parascandolaite (potassium magnesium fluoride)
functional: r2SCAN+D3(BJ)
average volume per atom: 12.4 Å³ per atom
measured: volume 12.67 Å³/atom (diffraction)

AlSb (aluminum antimonide) [Cmc21, no. 36], with -1% equibiaxial strain applied parallel to (10-10)
functional: DFT-PBE
a-axis length: 4.350 Å
lattice parameter b: 7.659 Å
unit-cell parameter c: 7.161 Å

CuCdMg4O6 [P2/m, no. 10]
functional: PBEsol0
remark: doubtful
computed max. energy gap near E_F: 3.617 eV

6H-zinc sulfide(10-10) surface, 4.4 Å thin film
functional: DFT-PBE
mean nearest-neighbour distance: 2.199 Å
z_max − z_min of the slab's atomic positions: 3.959 Å
minimum interatomic distance: 2.085 Å

FeRuV2 [P4/mmm, no. 123]
functional: SevenNet-l3i5 (machine-learned potential)
frequency of the lowest Γ-point optical mode (negative values denote imaginary frequencies): 62.47 1/cm

zinc-blende AlAs [F-43m], P substituting for As, 1 in 16
functional: PET-OMat-S (machine-learned potential)
substitution energy: -0.26 eV

SnZnCa2 [Amm2, no. 38]
functional: DFT (LDA)
remark: doubtful: it includes the strain energy of another functional's geometry
formation energy from the elements: -0.46 eV per atom

MoSi2-type CuHf2 [I4/mmm, no. 139], neutral missing hafnium atom (v_Hf), Cu-rich chemical potentials, 27 atoms per supercell, biaxial ε_∥ = -1% in (001)
functional: PET-OMat-S (machine-learned potential)
formation enthalpy: 2.81 eV

RuFeBi2O6 [R3, no. 146]
functional: DFT-r2SCAN
DOS near E_F (about ±0.4 eV): 0.489 states/eV per atom
DOS spin polarization near E_F: -7.03 %
highest spin moment of any atom: 3.925 Bohr magnetons

Mn3Ge [Pm-3m, no. 221]
functional: DFT (LDA)
DOS near E_F (about ±0.2 eV): 1.151 states/eV per atom
average Fermi velocity: 1.876 10⁵ m/s
DOS spin polarization near E_F: 50.19 %
highest spin moment of any atom: 1.827 Bohr magnetons
measured: Mn3Ge (D0_19, P63/mmc): ordered moment 2.4 μB (for Mn, 77 K, composition Mn3.4Ge)

AlMoSi(0001) surface [P3212, no. 153], 11.0 Å thin film
functional: DFT-PBEsol
DOS near E_F (about ±0.2 eV): 0.645 states/eV per atom

TaNbC2 [P-3m1], Mo substituting for Nb, 1 in 8
functional: DFT-PBE
DOS near E_F (about ±0.4 eV): 0.421 states/eV per atom

D023 ZrAl3 [I4/mmm], (100) surface, 10.0 Å film
functional: DFT (LDA)
WF: 4.45 eV
measured: ZrAl3 (phase not stated): work function 3.31 eV (1400 K, approximate)

Al2IrMg [Fm-3m, no. 225], neutral missing iridium atom (v_Ir), 32-atom supercell, referenced to the pure elements
functional: PET-MAD-S 1.6 (machine-learned potential)
formation enthalpy: 1.39 eV

CuCrS2 (copper chromium disulfide) [R3m, no. 160]
functional: SCAN
highest spin moment of any atom: 2.922 Bohr magnetons
measured: ordered moment 2.37 μB (for Cr, by neutron diffraction)

hexagonal cadmium telluride(10-10) surface, 16.2 Å thin film
functional: HSE06@PBE
ionisation energy: 5.72 eV
measured: CdTe (phase not stated): ionisation energy 5.78 eV (p-type, quoted as hole affinity)

cubic gallium arsenide(110) surface, 16.1 Å thin film
functional: SCAN
ionisation energy: 5.11 eV
measured: ionisation energy 5.5 eV (zinc blende, single crystal, (110) face, cleaved in UHV)

delta-SnAu, copper-for-gold substitution (Cu_Au), dopant: Cu, 25%
functional: DFT-r2SCAN
DOS near E_F (about ±0.4 eV): 0.331 states/eV per atom

PdCoGe2(100) surface [Pmn21, no. 31], 8.5 Å thin film
functional: DFT-PBEsol
mean nearest-neighbour distance: 2.342 Å
z_max − z_min of the slab's atomic positions: 6.742 Å
minimum interatomic distance: 2.260 Å

rock salt zinc oxide [Fm-3m, no. 225], neutral missing oxygen atom (v_O), 54-site supercell, μ_O at the O-rich limit
functional: DFT-PBEsol
formation enthalpy: 4.07 eV

cubic boron nitride(110) surface, 12.7 Å thin film
functional: WC
ionisation energy: 6.57 eV

WNb(010) surface [Cmmm, no. 65], 4.5 Å thin film
functional: DFT-PBEsol
DOS near E_F (about ±0.2 eV): 1.188 states/eV per atom

CdBeSeTe [P3m1, no. 156], antimony-for-selenium substitution (Sb_Se), dopant: Sb, 25%
functional: DFT-r2SCAN
a-axis length: 4.138 Å
unit-cell parameter c: 7.060 Å
average nearest-neighbor distance at the doped site: 2.375 Å
volume change per atom: 2.045 %

Al5PAs3Sb [R3m], (11-20) surface, 8.1 Å film
functional: DFT-HSE06
ionisation energy: 5.58 eV